Computed values

In2AlGaSe6 [P1] was studied in GW (G₀W₀@r²SCAN), where its theoretical band-gap energy equals 2.3 eV.
Within GW (G₀W₀@r²SCAN), CaGe₃S₄ [#6] is found to have a theoretical band-gap energy of 1.1 eV.
Co₆TaHfSc₄ [#139] was studied in DFT (PBEsol), where its theoretical band-gap energy equals 0.0 eV.
ZrKPO₅ [#15] (on the lattice of AgZrPO5) was studied in r2SCAN meta-GGA, where its theoretical band-gap energy equals 4.5 eV.
Within HSE06 hybrid DFT, SnNa₂STe₂ [#156] (on the lattice of Ag2SnSTe2) is found to have a theoretical band-gap energy of 0.0 eV.
InHg₂AgSe₄ [#121] was studied in HSE06 hybrid DFT, where its theoretical band-gap energy equals 0.4 eV.
ZnSe [#156] was studied in HSE06 hybrid DFT, where its theoretical band-gap energy equals 2.5 eV. Experiment gives ZnSe (phase not stated) a band gap of 2.7 eV (300 K, direct; zincblende and wurtzite not distinguished).
alpha-SnS [Pnma] (-1.5% biaxial strain in the (001) plane) was studied in GW (G₀W₀@r²SCAN), where its theoretical band-gap energy equals 1.3 eV. When unstrained SnS (Pnma) is measured, the band gap is 1.1 eV.
Zr₂HfSc [#65] was studied in r2SCAN meta-GGA, where its theoretical band-gap energy equals 0.0 eV.
Within HSE06 hybrid DFT, Sr7CaN4 [R3m] is found to have a theoretical band-gap energy of 0.0 eV.
Within HSE06 hybrid DFT, In₂TlCsI₄ [#10] (-0.5% uniaxial strain along [010]) is found to have a theoretical band-gap energy of 2.7 eV.
AgGaSe2 [P-4m2] was studied in r²SCANh, where its theoretical band-gap energy equals 0.9 eV. Experiment gives AgGaSe2 (chalcopyrite, I-42d) a band gap of 1.83 eV (300 K).
Within HISS, Al₂GaInSb₄ [#156] is found to have a theoretical band-gap energy of 0.8 eV.
CaGeIn4O8 [R3m] was studied in HSE06 hybrid DFT, where its theoretical band-gap energy equals 1.9 eV.
ZnGaInO₄ [#160] (+1.5% uniaxial strain along [1-100], other dimensions held) was studied in HSE06 hybrid DFT, where its theoretical band-gap energy equals 2.9 eV. When unstrained ZnGaInO4 (R-3m) is measured, the band gap is 3.27 eV (powder, optical gap).
Within HSE06 hybrid DFT, Hf2Nb2Al3 [P6/mmm] is found to have a theoretical band-gap energy of 0.0 eV.
LaFCl2 [P63/mmc] was studied in CAM-B3LYP, where its theoretical band-gap energy equals 9.1 eV.
AuY₂LiO₂Te₂ [#115] (+2.4% uniaxial strain along [100]) was studied in OFR2, where its theoretical band-gap energy equals 0.7 eV.
ordered Sn₀.₂₅Si₀.₇₅ [#59] was studied in HSE06 hybrid DFT, where its theoretical band-gap energy equals 0.8 eV.
AgBSe2 [C2/c] was studied in GW (G₀W₀@PBEsol), where its theoretical band-gap energy equals 2.1 eV.
Within HSE06 hybrid DFT, NaIrTe2 [P-3m1] is found to have a theoretical band-gap energy of 1.2 eV.
Nb3AlC2N2 [P3m1] was studied in r2SCAN meta-GGA, where its theoretical band-gap energy equals 0.0 eV.
MoW₃S₂Se₆ [#156] was studied in HISS, where its theoretical band-gap energy equals 0.9 eV.
Within HISS, TiWSi₃C₅ [#156] (-0.8% uniaxial strain along [11-20]) is found to have a theoretical band-gap energy of 0.0 eV.
InGaTa₄C₂ [#187] (on the lattice of Ta4GaAlC2) was studied in WC, where its theoretical band-gap energy equals 0.0 eV.
CdSiN₂ [#122] was studied in GLLB-SC, where its theoretical band-gap energy equals 3.0 eV.
Within DFT (PBEsol), Ga₇As₃Sb₄ [#160] is found to have a theoretical band-gap energy of 0.0 eV.
Zn₃SiGe₂P₆ [#5] was studied in r2SCAN meta-GGA, where its theoretical band-gap energy equals 0.7 eV.
Within optB88-vdW, Hg₃BeTeS₃ [#160] is found to have a theoretical band-gap energy of 0.2 eV.
Ga₂CuRu [#123] was studied in HSE06 hybrid DFT, where its theoretical band-gap energy equals 0.0 eV.
Within optB86b-vdW, HgZnPt₂Hf₂ [#12] (+1.6% biaxial strain in the (001) plane) is found to have a theoretical band-gap energy of 0.0 eV.
Ga₃AlC₂O₂ [#42] was studied in HSE06 hybrid DFT, where its theoretical band-gap energy equals 1.8 eV.